Calculated properties

Formula  Symmetry  Functional  Volume [Å³ per atom]  observed
NaSnN  P6<sub>3</sub>mc  rev-vdW-DF2  18  volume 17.44 Å³/atom (220 K, diffraction)
tavorite-type LiMg(SO<sub>4</sub>)F  -  r2SCAN meta-GGA  11  -
Eu<sub>3</sub>Lu<sub>4</sub>O<sub>9</sub>  C2/m  r2SCAN meta-GGA  14  -
Ag<sub>2</sub>BaSiSe<sub>4</sub>  I-42m  r2SCAN meta-GGA  26  -
CsCaPS<sub>4</sub>  P2<sub>1</sub>  DFT (PBE)  29  -
LaReN<sub>3</sub>  Pm-3m  r2SCAN meta-GGA  12  -
MgRhPdH<sub>5</sub>  P4mm  r2SCAN meta-GGA  9  -
NaGaSeS  Cc  r2SCAN+rVV10  24  -
BAsH2  P3m1  r2SCAN meta-GGA  13  -
Eu<sub>3</sub>V<sub>2</sub>O<sub>7</sub>  I4/mmm  r2SCAN meta-GGA  12  -
cesium tetrabromopalladate  P4/mmm  r2SCAN+rVV10  41  -
Ce<sub>2</sub>CoCu<sub>3</sub>Si<sub>4</sub>  P4<sub>2</sub>/nnm  r2SCAN meta-GGA  16  -